Calculated properties

## UGeSe (space group I4/mmm)
PET-OMat-S (machine-learned potential) results
volume: 21.6 Å³/atom
experiment: volume 21.87 Å³/atom (diffraction)

## Sc8AsP5S2 (space group Immm)
PBEsol results
volume: 18.0 Å³/atom

## Ta4CrMn3 (space group P4/mmm)
PET-OMat-S (machine-learned potential) results
volume: 14.5 Å³/atom

## C24H20ClNO2Se2 (space group P-1)
rVV10 results
volume: 10.7 Å³/atom